Computed values

With r2SCAN+rVV10, we obtain for Sb$_{2}$CNS$_{3}$F$_{11}$ (#2) a volume of 16.1 Å³ per atom. As measured, it has a volume of 17.04 Å³/atom (123 K, diffraction).
Calculations on MnAl$_{2}$Sb$_{2}$(PO$_{4}$)$_{6}$ (#148) with r2SCAN+U yield an energy above hull of 0.0 meV/atom, a density of 3.61 g/cm³ and a formation energy with spin-orbit coupling of -2.466 eV/atom.
Calculations on LaPtCuIn$_{5}$ (#44) with DFT (r2SCAN) yield an electrons per atom (filled shells, Cu 3d) of 9.7, a band centre from the Fermi level (filled shells, Cu 3d) of -3.53 eV, an electrons per atom (filled shells, In 5s) of 1.1, a band centre from the Fermi level (filled shells, In 5s) of -6.01 eV, an electrons per atom (filled shells, In 5p) of 2.1 and a band centre from the Fermi level (filled shells, In 5p) of -3.63 eV.
Calculations on BaZn$_{2}$F$_{6}$ (#12) with DFT (r2SCAN) yield an electrons per atom (filled shells, Ba 5p) of 5.9, a band centre from the valence band top (filled shells, Ba 5p) of -9.22 eV, an electrons per atom (filled shells, Zn 3d) of 10, a band centre from the valence band top (filled shells, Zn 3d) of -2.80 eV, an electrons per atom (filled shells, F 2p) of 5.8 and a band centre from the valence band top (filled shells, F 2p) of -2.31 eV.